DFT results

Task: estimate the band alignment in G0W0 (on r2SCAN's bands) result for the YGaSe3(010) surface (space group Cmc21).
Answer: IP (G0W0) 7.34 eV and EA (G0W0, most stable surface) 4.73 eV

Task: estimate the r2SCAN+rVV10 result for LuAP (LuAlO3).
Answer: net magnetization 0.00 μB/atom

Q: What does HSEsol give for Ca5Pb2MgBr16 (space group Cm)?
A: The theoretical bandgap is 4.70 eV.

Experimentally, CuC2N3H2 (P-1) has a volume of 10.84 Å³/atom (293 K, diffraction).
Task: estimate the r2SCAN+rVV10 result for CuC2N3H2 (space group P-1).
Answer: volume 10.0 Å^3/atom